DFT results

SrZnOTe (Cmcm) by PBEsol => formation energy per atom -1.38 eV atom⁻¹
LaLuNb2O8 (I-4) by SevenNet-l3i5+D3(BJ) (machine-learned potential) => formation energy per atom -3.13 eV atom⁻¹
AlBN2 (P-6m2) by SevenNet-0 (machine-learned potential) (remark: doubtful: it includes the strain energy of another functional's geometry) => formation energy per atom -0.48 eV atom⁻¹
indium(III) antimonide (InSb) (Immm) by PBEsol => formation energy per atom -0.02 eV atom⁻¹; vs experimental value: InSb (F-43m): formation enthalpy -30.5 kJ/mol (298.15 K)
Na2NCl (P-6m2) by WC (remark: doubtful: it includes the strain energy of another functional's geometry) => formation energy per atom -0.85 eV atom⁻¹
BaPbHf2O6 (P4/mmm) by PBEsol (remark: doubtful: it includes the strain energy of another functional's geometry) => formation energy per atom -2.96 eV atom⁻¹
CdCuO2 (R3m) by LDA => formation energy per atom -0.83 eV atom⁻¹
Pd3Ni3In2Sb2 (Pmm2) by PBE (remark: doubtful: it includes the strain energy of another functional's geometry) => formation energy per atom -0.20 eV atom⁻¹
Al6N5P (Cm) by PET-OMat-S (machine-learned potential) => formation energy per atom -1.17 eV atom⁻¹
Au2Cl3 (R-3c) by PBE+D3 (remark: doubtful: it includes the strain energy of another functional's geometry) => formation energy per atom -0.01 eV atom⁻¹
Li2FeGe2O6 (Fdd2) by PBE+U => formation energy per atom -2.14 eV atom⁻¹
α-quartz silicon dioxide by RPBE => formation energy per atom -2.65 eV atom⁻¹; vs experimental value: formation enthalpy -910.7 kJ/mol, or -3.1463 eV/atom (α-quartz, 298 K)
TiTaGe2 (Amm2) by LDA => formation energy per atom -0.36 eV atom⁻¹
AgGaSSe (I212121) by PBEsol => formation energy per atom -0.46 eV atom⁻¹
copper zinc tin sulfide (Cu2ZnSnS4) (Pmn2_1) by PET-OMat-S (machine-learned potential) => formation energy per atom -0.46 eV atom⁻¹; vs experimental value: Cu2ZnSnS4 (I-4): formation enthalpy -467.6 kJ/mol
InGaAl2N4 (Pm) by PBE => formation energy per atom -0.73 eV atom⁻¹
Sn4PtTe10 (P-3m1) by PET-OMAD-S (machine-learned potential) (remark: doubtful: it includes the strain energy of another functional's geometry) => formation energy per atom -0.19 eV atom⁻¹
Ta2Nb3As5 (C2/m) by r2SCAN => formation energy per atom -0.32 eV atom⁻¹
GaBAs2 (P-4m2) by PBEsol => formation energy per atom 0.01 eV atom⁻¹
MgTc4O8 (R-3m) by MS2 (remark: doubtful: it includes the strain energy of another functional's geometry) => formation energy per atom -1.58 eV atom⁻¹
CdZn3O4 (P3m1) by PBE => formation energy per atom -1.30 eV atom⁻¹
TaReS2Se2 (P3m1) by PBE+D3(BJ) => formation energy per atom -0.64 eV atom⁻¹
Sn3SSe2 (Immm) by PBEsol => formation energy per atom -0.44 eV atom⁻¹
Na3SI (Pm-3m), started as Pm-3m by PW91 => formation energy per atom -1.19 eV atom⁻¹
cubic BaTiO3 (Pm-3m), started as Pm-3m by MACE-MPA-0+D3(BJ) (machine-learned potential) => formation energy per atom -3.31 eV atom⁻¹; vs experimental value: BaTiO3 (P4mm): formation enthalpy -1660 kJ/mol (298 K, Barin's thermochemical tables)
Pb2GaSbO6 (P4/mmm) by MACE-MPA-0 (machine-learned potential) => formation energy per atom -1.50 eV atom⁻¹
Ag3In3PbSb (Pm) by PBE => formation energy per atom 0.03 eV atom⁻¹
Sr2TiMnO6 (Fm-3m) by revPBE (remark: doubtful: it includes the strain energy of another functional's geometry) => formation energy per atom -2.52 eV atom⁻¹
HfZrNb2O8 (P2/m) by PBE => formation energy per atom -2.85 eV atom⁻¹
Ta3Mo3C4 (P3m1) by LDA (remark: doubtful: it includes the strain energy of another functional's geometry) => formation energy per atom -0.30 eV atom⁻¹
cubic HfO2 (Fm-3m) by MS2 (remark: doubtful: it includes the strain energy of another functional's geometry) => formation energy per atom -3.64 eV atom⁻¹; vs experimental value: HfO2 (monoclinic, P21/c): formation enthalpy -1144.7 kJ/mol, or -3.9547 eV/atom (298 K)
scheelite-type yttrium orthovanadate by PBE (remark: doubtful: it includes the strain energy of another functional's geometry) => formation energy per atom -2.96 eV atom⁻¹